DFT results

- 2H-copper aluminum oxide (space group P63/mmc, #194): SCAN calculated largest gap near EF 2.226 eV, calculated energy gap between occupied and unoccupied states 2.226 eV
- As2Rb2Sn (space group Ibam, #72), P_As defect, 1 of 12 replaced: PBEsol calculated largest gap near EF 0.779 eV, calculated energy gap between occupied and unoccupied states 0.779 eV
- HgPd (space group P213, #198), (001) slab, 7.8-Å-thick slab: HSEsol+SOC DOS near EF (about ±0.2 eV) 0.287 states/eV per atom
- CdCN2 (cadmium cyanamide) (space group C2/m, #12): SCAN+rVV10 volume per atom 13 A^3/atom; vs lab value: CdCN2 (R-3m): volume = 13.10 Å³/atom (diffraction)